Calculated properties

Y5Tl2Te2 (Cmce); r2SCAN+rVV10; energy of formation: -0.99 eV/atom
Sr4Nb5O15 (C2/m); r2SCAN+rVV10; volume: 13.3 Å³/atom
Zr3GeN (Cmcm), (132) surface; r²SCAN; work function: 3.52 eV
Ba4TiAs4 (P-43n); r2SCAN+rVV10; energy of formation: -1.36 eV/atom
Cu7NaP16 (P1); r²SCAN; net moment: 0.00 μB/atom
SnGa5Ba5(0001) (P-6m2); RPBE; adsorption energy of C by RPBE: 3.29 eV
BiRhTe (P213); r2SCANh; volume: 23.3 Å³/atom
Ag9GaSe6 (P213); r2SCAN+rVV10; shear modulus: 13 GPa; Young's modulus: 37 GPa
RhTaSi (Pnma); r2SCAN+rVV10; net moment: 0.00 μB/atom
zinc-blende aluminium phosphide (F-43m), Si_i; the study of a defect (r2SCAN, against HSE06's band edges, with one trapped carrier's self-interaction removed); defect's formation energy in mid-gap, under the growth that favours it: 3.88 eV; interstitial's formation energy in mid-gap, from its element: 3.88 eV
Ni2HfGe (Fm-3m); r²SCAN; energy of formation: -0.48 eV/atom
Sc3ZnN (R-3c), (11-20) surface; r²SCAN; work function: 2.53 eV
RuSi4P4 (P1); the study of doping limits (r2SCAN, against HSE06's band edges); n-type doping limit below the conduction-band bottom: -0.17 eV; p-type doping limit above the valence-band top: 0.40 eV
GaSb2Te (P4/mmm); r2SCAN+rVV10; density: 6.71 g/cm³; energy above competing phases: 163 meV/atom; cohesive energy: 2.83 eV/atom; states at Fermi level: 0.52 per eV per atom
gallium(III) phosphide(110); HSE06, as a correction to r2SCAN+rVV10; ionisation energy by HSE06: 5.74 eV; electron affinity by HSE06 at the most stable face: 3.49 eV; vs expt.: ionisation energy 6.01 eV ((110) face), electron affinity 3.74 eV ((110) face, photoemission ionisation energy less the band gap)
AlAgMg2(112) (Cmcm); r²SCAN; work function: 3.95 eV
monoclinic Cu2GeS3 (Cc), (010) surface; RPBE; adsorption energy of C by RPBE: 3.70 eV
Al8Mg8SbO8N7 (P1); r²SCAN; shear modulus: 66 GPa; Young's modulus: 170 GPa
Zn8Ag3Ca3 (Immm); r2SCAN+rVV10; density: 6.18 g/cm³; energy above competing phases: 12 meV/atom; cohesive energy: 2.36 eV/atom; states at Fermi level: 0.41 per eV per atom
SnTi7Ba16Se32 (Cm), NSP calculation; HSEsol; calculated band gap: 2.63 eV
sulvanite-type Cu3NbS4 (P-43m); B3LYP; volume: 22.9 Å³/atom; vs expt.: volume 20.80 Å³/atom (294 K, diffraction)
Bi3O2S3 (Cmce); r2SCAN+rVV10; calculated band gap: 0.00 eV
Mo12VSi23(1-10) (P1); r²SCAN; surface energy: 1.95 J/m2
rubidium hexafluorohafnate (P-3m1); HSE06; calculated least direct gap: 9.55 eV; calculated band gap with spin-orbit coupling: 9.53 eV